Computed values

At the DFT (r2SCAN) level, cubic La$_4$Sb$_3$ (lanthanum antimonide) in I$\bar{4}$3d, cubic shows a mean atomic volume of 32.8 Å³ per atom. In experiments on it, the volume is 31.89 Å³/atom (diffraction).

At the DFT (r2SCAN) level, orthorhombic YInS$_3$ (yttrium indium sulfide) in Pnma, orthorhombic shows a mean atomic volume of 21.0 Å³ per atom.

According to r²SCANh, Bi8Cd16NbSb7O48 in R3 has a mean atomic volume of 13.7 Å³ per atom.

According to DFT (r2SCAN), tetragonal FeCoPt$_2$ intermetallic in P4/mmm, tetragonal has a mean atomic volume of 13.7 Å³ per atom.

At the hybrid DFT (HSE06) level, Sc(OH)3 in R-3 shows a mean atomic volume of 8.7 Å³ per atom.

At the DFT (r2SCAN) level, TbTh3 in Pm-3m shows a mean atomic volume of 32.1 Å³ per atom.

According to DFT (r2SCAN), YBO3 in Pnma has a mean atomic volume of 12.0 Å³ per atom. Measurements on YBO3 (Cmcm) find a volume of 10.89 Å³/atom (diffraction).

At the r²SCAN+rVV10 level, hexagonal Tb$_6$FeBi$_2$ intermetallic in P$\bar{6}$2m, hexagonal shows a mean atomic volume of 27.9 Å³ per atom.